First-principles data

MgZn4O5 [P3m1, No. 156], temp. 600 K
functional: r²SCAN
cubic anharmonic force as a percentage of the harmonic force at classical thermal displacements: 30
Γ_4ph as a percentage of Γ_total for heat-carrying phonons: 19

LaAlTeO6 [P-31c, No. 163]
functional: r²SCAN
nearest-neighbour bond length d(Al–O): 1.91 Å
nearest-neighbour bond length d(Te–O): 1.92 Å
nearest-neighbour bond length d(La–O): 2.46 Å

C12H10Cl2HgN2O4 [P-1, No. 2]
functional: r²SCAN+rVV10
average N vibrational frequency ωav: 715 cm⁻¹
average H vibrational frequency ωav: 1669 cm⁻¹
average Hg vibrational frequency ωav: 70 cm⁻¹
average C vibrational frequency ωav: 880 cm⁻¹
average O vibrational frequency ωav: 501 cm⁻¹
average Cl vibrational frequency ωav: 145 cm⁻¹

CsHoZnSe3 [Cmcm, No. 63]
functional: r²SCAN and r²SCAN+rVV10
maximum polar-mode LO frequency ωLO: 246 cm⁻¹

SrCa4Se5 [C2/m, No. 12], temp. 300 K
functional: r²SCAN+rVV10
median free path ℓ of the phonons that carry heat: 32 nm
median group velocity vg of the heat carriers: 2.4 km s⁻¹
κ-weighted median phonon relaxation time: 14 ps

Bi2MgO4 [C2/m, No. 12], conduction electrons
functional: r²SCAN with spin–orbit coupling
Seebeck coefficient α for a doping density of 1e+18/cm³ at room temperature: -432 μV K⁻¹
Seebeck coefficient α for a doping density of 1e+19/cm³ at room temperature: -239 μV K⁻¹
Seebeck coefficient α for a doping density of 1e+20/cm³ at room temperature: -84 μV K⁻¹

LiCdBO3 (lithium cadmium borate) [P-6, No. 174]
functional: r²SCAN
frequency of the strongest Raman-active phonon: 362 cm⁻¹
percent area of the most intense Raman band: 58
Raman scattering efficiency S of the strongest mode: 97 ×10⁻⁹ per cm per sr
sum of the scattering efficiencies of all Raman lines: 170 ×10⁻⁹ per cm per sr
average high-frequency dielectric constant ε∞: 3.15

La2Ni2Zn [Immm, No. 71]
functional: r²SCAN
RMS atomic displacement (Zn, a axis, 298 K): 0.101 Å
square root of the b-axis mean-square displacement of Zn at 298 K: 0.102 Å
u_rms of Zn along c at 298 K: 0.118 Å

Ag3MnSc3S8 [R-3m, No. 166]
functional: r²SCAN
remark: has imaginary modes; without LO-TO splitting
highest Γ-point phonon frequency: 332 cm⁻¹

CuAlSnS4 [Imma, No. 74]
functional: r²SCAN
F_vib including zero-point energy at 50 K: 42 meV atom⁻¹
F_vib including zero-point energy at 100 K: 40 meV atom⁻¹
F_vib including zero-point energy at 200 K: 26 meV atom⁻¹
F_vib including zero-point energy at 298 K: 3 meV atom⁻¹
F_vib including zero-point energy at 600 K: -109 meV atom⁻¹
F_vib including zero-point energy at 1000 K: -316 meV atom⁻¹

Sr4CoMn2O9 [P1, No. 1]
functional: r²SCAN+U and HSE06
remark: signs depend on the cell's orientation
piezoelectric tensor component e21: -0.01 C m⁻²
piezoelectric tensor component e22: 0.25 C m⁻²
piezoelectric tensor component e23: -0.23 C m⁻²
piezoelectric tensor component e24: -0.14 C m⁻²
piezoelectric tensor component e25: -0.24 C m⁻²
piezoelectric tensor component e26: 0.09 C m⁻²

BaGeO3 [P-62m]
functional: r²SCAN
maximum polar-mode LO frequency ωLO: 878 cm⁻¹

Cu2In2TeS3 [C2, No. 5], holes
functional: r²SCAN with spin–orbit coupling
remark: The undoped crystal's own electrons and holes change the coefficient by 10 μV/K or more up to 10¹⁹ per cm³ at 600 K and up to 10²⁰ at 900 K, and the second set's often at heavier doping and lower temperature too. Those values, of which some even have their sign reversed, hang on the gap, and on giving electrons and holes the same relaxation time. r2SCAN usually makes a gap too narrow. HSE06 gives these bands a gap of 1.01 eV
Seebeck coefficient α for a doping density of 1e+18/cm³ at 900 K: -120 μV K⁻¹
Seebeck coefficient α for a doping density of 1e+19/cm³ at 900 K: 55 μV K⁻¹
Seebeck coefficient α for a doping density of 1e+20/cm³ at 900 K: 339 μV K⁻¹
Seebeck coefficient α for a doping density of 1e+21/cm³ at 900 K: 172 μV K⁻¹

Lu2Co(SO4)2(TeO3)2 [P-1, No. 2]
functional: r²SCAN+U and HSE06
frequency of the strongest IR mode: 1147 cm⁻¹
intensity of the strongest infrared line: 2313 km/mol
ΣI_IR: 14794 km/mol
maximum polar-mode LO frequency ωLO: 1216 cm⁻¹

BeCN2 [I-42d, No. 122]
functional: r²SCAN
Be RMS displacement per axis at 0 K: 0.063 Å
C RMS displacement per axis at 0 K: 0.054 Å
N RMS displacement per axis at 0 K: 0.057 Å

Ba2CoF6 [I4/mmm]
functional: r²SCAN+U
remark: has imaginary modes
most negative vibrational frequency of the lattice: -83 cm⁻¹
high-frequency edge of the phonon DOS: 511 cm⁻¹
maximum ωLO(Γ): 509 cm⁻¹

Bi3AsS3 [P21/m], holes
functional: HSE06 with spin–orbit coupling
Seebeck coefficient α for a doping density of 1e+18/cm³ at 900 K: 14 μV K⁻¹
Seebeck coefficient α for a doping density of 1e+19/cm³ at 900 K: 46 μV K⁻¹
Seebeck coefficient α for a doping density of 1e+20/cm³ at 900 K: 171 μV K⁻¹
Seebeck coefficient α for a doping density of 1e+21/cm³ at 900 K: 96 μV K⁻¹

SrPdF4 [I4/mcm], holes
functional: HSE06 with spin–orbit coupling
remark: The holes are so heavy that they may hop rather than move in bands, which the calculation assumes
Seebeck coefficient α for a doping density of 1e+18/cm³ at 900 K: 850 μV K⁻¹
Seebeck coefficient α for a doping density of 1e+19/cm³ at 900 K: 652 μV K⁻¹
Seebeck coefficient α for a doping density of 1e+20/cm³ at 900 K: 453 μV K⁻¹
Seebeck coefficient α for a doping density of 1e+21/cm³ at 900 K: 252 μV K⁻¹

Ba2MgGe2O7 [P-421m, No. 113]
functional: r²SCAN
u_rms of Ba along c at 298 K: 0.091 Å
r.m.s. amplitude of thermal vibration of Ba transverse to the c-axis at T = 298 K: 0.093 Å
u_rms of Mg along c at 298 K: 0.092 Å
r.m.s. amplitude of thermal vibration of Mg transverse to the c-axis at T = 298 K: 0.080 Å
u_rms of Ge along c at 298 K: 0.074 Å
r.m.s. amplitude of thermal vibration of Ge transverse to the c-axis at T = 298 K: 0.077 Å

Tm(HCO2)3 (thulium formate) [R3m, No. 160]
functional: r²SCAN
remark: signs depend on the cell's orientation
piezoelectric tensor component e15: -0.13 C m⁻²
piezoelectric tensor component e22: 0.23 C m⁻²
piezoelectric tensor component e31: -0.02 C m⁻²
piezoelectric tensor component e33: -0.33 C m⁻²

BaPt2S4 [P21/m, No. 11], temp. 300 K
functional: r²SCAN
phononic part of the thermal conductivity: 3.0 W/m·K
phonon thermal conductivity of the isotopically pure crystal: 3.0 W/m·K
κ_lat (grain size 100 nm): 2.1 W/m·K
lattice thermal diffusivity: 1.8 mm²/s
isochoric heat capacity per unit volume: 1.64 MJ/(m³ K)
heat-capacity-weighted phonon–phonon linewidth in per cent of frequency: 1.6

CaC6 [R-3m, No. 166]
functional: r²SCAN
remark: without LO-TO splitting
highest Γ-point phonon frequency: 1463 cm⁻¹
lab value: highest zone-centre phonon 1525 cm⁻¹ (5 K, Raman)

HfNb(PO4)3 [R3c, No. 161]
functional: r²SCAN
electron Fröhlich coupling constant: 5.29
electron polaron stabilization energy: 491 meV
Fröhlich coupling constant α for holes: 9.28
effective longitudinal optical phonon frequency: 86 meV

Mo2C (dimolybdenum carbide) [Pnnm, No. 58]
functional: r²SCAN
Mo RMS displacement per axis at 0 K: 0.032 Å
C RMS displacement per axis at 0 K: 0.051 Å